Simulation summary

optPBE-vdW predicts that Zr3RhFe2Al3 [P-62m] has a DOS within ~0.2 eV of EF of 0.806 states/eV per atom. hybrid DFT (HSE06) gives NpAsS [P4/nmm] (+1.5% biaxial strain in the (001) plane, other dimensions held) a DOS within ~0.2 eV of EF of 0.246 states/eV per atom, a spin polarisation in the vicinity of the Fermi level of 45.85 % and a largest atomic spin magnetic moment of 3.505 μ_B. DFT (r2SCAN) predicts that VMn3Se6 [R-3] (+1.6% biaxial strain in the (0001) plane) has a DOS within ~0.2 eV of EF of 0.476 states/eV per atom, a spin polarisation in the vicinity of the Fermi level of 99.87 %, a largest atomic spin magnetic moment of 4.180 μ_B, an energy relative to the unstrained structure of 3.188 meV atom⁻¹ and an average of the two in-plane principal stresses (tension taken as positive) of 1.568 GPa. PBEsol+SOC gives LaIrAl6 [P4/mmm] a DOS within ~0.2 eV of EF of 0.358 states/eV per atom. mBEEF gives MoCo5 [Cmmm] a DOS within ~0.2 eV of EF of 0.764 states/eV per atom, a spin polarisation in the vicinity of the Fermi level of 1.97 % and a largest atomic spin magnetic moment of 1.659 μ_B. DFT (PBEsol) gives TiTaCoSi2 [I-4m2] a DOS within ~0.2 eV of EF of 0.877 states/eV per atom, a spin polarisation in the vicinity of the Fermi level of 10.83 % and a largest atomic spin magnetic moment of 1.000 μ_B. DFT (PBEsol) gives LiTiPb2O6 [R3] (+3% uniaxial strain along [1-100]) a DOS within ~0.2 eV of EF of 0.282 states/eV per atom, an energy relative to the unstrained structure of 4.463 meV atom⁻¹ and a uniaxial stress (tension positive) of 3.957 GPa. DFT (LDA) predicts that delta′-dititanium nitride (+0.75% biaxial strain in the (110) plane) has a DOS within ~0.2 eV of EF of 0.425 states/eV per atom. AM05 gives CaCd [Pnma] (on the lattice of CaZn) a DOS within ~0.2 eV of EF of 0.771 states/eV per atom. BLYP gives HfNi4S4 [I-42m] (+1% biaxial strain in the (110) plane) a DOS within ~0.2 eV of EF of 0.882 states/eV per atom. DFT (PBEsol) predicts that AuPd2In2 [I4mm] has a DOS within ~0.2 eV of EF of 0.393 states/eV per atom. DFT (r2SCAN) gives CaCo2Ga2 [I4/mmm] a DOS within ~0.2 eV of EF of 0.404 states/eV per atom, a Hill shear modulus of 41.17 GPa, a VRH Young's modulus of 107.0 GPa, a c11 of 152.7 GPa, a c12 of 53.20 GPa and a c13 of 68.76 GPa. hybrid DFT (HSE06) gives plutonium [Fddd] (+3.6% biaxial strain in the (010) plane) a DOS within ~0.2 eV of EF of 0.748 states/eV per atom, a ⟨vF⟩ of 2.907 10⁵ m/s, an energy relative to the unstrained structure of 68.96 meV atom⁻¹ and an average of the two in-plane principal stresses (tension taken as positive) of 17.73 GPa. r2SCAN+rVV10 gives SrMoAsO2 [P4/mmm] a DOS within ~0.2 eV of EF of 0.344 states/eV per atom. r2SCAN+D3(BJ) predicts that Ta2MoTe3S3 [Cm] has a DOS within ~0.2 eV of EF of 0.244 states/eV per atom. DFT (r2SCAN) predicts that molybdenum triboride [R-3m] has a DOS within ~0.2 eV of EF of 0.251 states/eV per atom. hybrid DFT (HSE06) gives TiCo2Sn [P4/mmm] (-0.5% biaxial strain in the (001) plane) (remark: doubtful) a DOS within ~0.2 eV of EF of 0.149 states/eV per atom, a spin polarisation in the vicinity of the Fermi level of 60.78 % and a largest atomic spin magnetic moment of 1.526 μ_B. In the lab, unstrained TiCo2Sn (Fm-3m) shows an ordered moment of 1.03 μB (for Co, Moment per Co). DFT (r2SCAN) predicts that Sr2Ga2Bi [Cmmm] (+3% biaxial strain in the (001) plane, other dimensions held) has a DOS within ~0.2 eV of EF of 0.528 states/eV per atom and an average of the two in-plane principal stresses (tension taken as positive) of 2.618 GPa. hybrid DFT (HSE06) predicts that Ta2Se3 [P2_1/m] (+1.5% uniaxial strain along [100]) has a DOS within ~0.2 eV of EF of 0.286 states/eV per atom. LAK predicts that Mg4IrPtAl2 [P-6m2] (at 6 GPa) has a DOS within ~0.2 eV of EF of 0.427 states/eV per atom. HSE06+D3(BJ) gives Bi2Te3-type indium(III) telluride [R-3m] (at 2 GPa) a DOS within ~0.2 eV of EF of 0.166 states/eV per atom. rSCAN gives Sc3BiSe2 [Immm] a DOS within ~0.2 eV of EF of 0.548 states/eV per atom. DFT (PBEsol) predicts that Ga3Al2P4Bi [R3m] has a DOS within ~0.2 eV of EF of 0.130 states/eV per atom. SCAN predicts that GeSi8C [R3m] (-4.5% uniaxial strain along [11-20], other dimensions held) has a DOS within ~0.2 eV of EF of 0.070 states/eV per atom.